First-principles data

## GaBO2S in Ima2, (010) surface, 9.0 Å film
PBE results
remark: doubtful: it includes the strain energy of another functional's geometry
surface energy: 0.4 J/m2

## HfNiSi2 in Pmn21
vdW-DF results
density of states within about 0.2 eV of the Fermi level: 0.271 states/eV per atom

## Ga2AlP3 in I-4m2, (100) surface, 7.7 Å film
PBEsol results
ionization energy: 5.5 eV

## Sn2SSe in Pmn21, neutral Se vacancy, 32-atom cell, from the pure elements
rVV10 results
defect formation energy: 2.0 eV

## Ta₂W₂GeSi₇ in Cm, No. 8
PBEsol results
density of states within about 0.4 eV of the Fermi level: 0.238 states/eV per atom

## CoPtGeSi in P2₁, No. 4, (100)-oriented surface, film 14.4 angstroms in thickness
PBE results
mean distance to the nearest neighbour: 2.374 Å
distance between the film's outermost nuclei: 12.86 Å
shortest distance between two atoms: 2.306 Å

## rhombohedral LaAlO₃ in R3̄c, No. 167, (112̄0)-oriented surface, film 10.7 angstroms in thickness
PW91 results
ionization energy: 6.3 eV

## MgAl2S2Se2 in I41md, neutral Se interstitial, 28-atom cell, from the pure elements
r2SCAN results
remark: doubtful: it includes the strain energy of another functional's geometry
defect formation energy: 2.3 eV

## AgBiS₂ in R3̄m, No. 166, (112̄0)-oriented surface, film 6.0 angstroms in thickness
PBEsol results
surface energy: 0.7 J/m2

## SnSiO₄ in Pmn2₁, No. 31, (100)-oriented surface, film 4.4 angstroms in thickness
PBEsol results
surface energy: 1.8 J/m2

## 6H-CdI₂ in P3̄m1, No. 164, 2D sheet, 3 ML
PBEsol results
calculated smallest direct gap: 2.297 eV
experiment: CdI2 (P63mc): smallest direct gap 3.8 eV (at an unstated temperature, by optical reflectivity, on a single crystal)

## Si in C2/m, No. 12, (001)-oriented surface, H-passivated thin film, t = 17.4 Å
r2SCAN results
ionization energy: 5.0 eV

## tetragonal rutile VO₂, (001)-oriented surface, film 6.8 angstroms in thickness
PBEsol results
density of states within about 0.2 eV of the Fermi level: 0.654 states/eV per atom

## CdSe, (110) slab, thickness: approx. 9 Å
LDA results
calculated band gap: 1.2 eV

## Zr₃CN₂ in P3̄m1, No. 164, neutral missing zirconium atom (next to 3 C and 3 N), 24-atom supercell
LDA results
density of states within about 0.4 eV of the Fermi level: 0.185 states/eV per atom

## LaYO₃ in P3m1, No. 156, -1.2% biaxial strain in the (0001) plane
HSE06 results
calculated widest gap near the Fermi level: 5.634 eV
calculated gap between filled and empty levels: 5.634 eV

## Hg₃SeTe₂ in I4̄m2, No. 119, (100)-oriented surface, film 9.0 angstroms in thickness
r2SCAN results
mean distance to the nearest neighbour: 2.701 Å
distance between the film's outermost nuclei: 7.443 Å
shortest distance between two atoms: 2.604 Å

## SnPtSe4 in C2/m
PBEsol results
density of states within about 0.2 eV of the Fermi level: 0.142 states/eV per atom

## Y₆InAlN₈ in C2/m, No. 12
HSE06@PBE results
calculated widest gap near the Fermi level: 1.797 eV
calculated gap between filled and empty levels: 1.797 eV

## Ta₂NbGe₆ in C222, No. 21, (001)-oriented surface, film 20.4 angstroms in thickness
PBE results
work function: 4.4 eV

## Nowotny–Juza LiZnN, (110)-oriented surface, film 5.2 angstroms in thickness
HSE06@PBE results
ionization energy: 5.0 eV

## Ag2Al5 in R-3m, Cd substituting for Al (site 1 of 3), 5% Cd
PBEsol results
lattice constant a: 2.892 Å
lattice constant c: 47.69 Å
mean distance from the doped site to its 12 nearest neighbours: 2.872 Å
change in volume per atom: 1.176 %

## pyrite FeSe₂, (001)-oriented surface, film 8.6 angstroms in thickness
PET-OMat-S (machine-learned potential) results
surface energy: 0.8 J/m2

## SnSi2Ge3 in P3m1, neutral Ge vacancy (next to 4 Si), 24-atom cell, from the pure elements
optB88-vdW results
remark: doubtful: it includes the strain energy of another functional's geometry
defect formation energy: 2.1 eV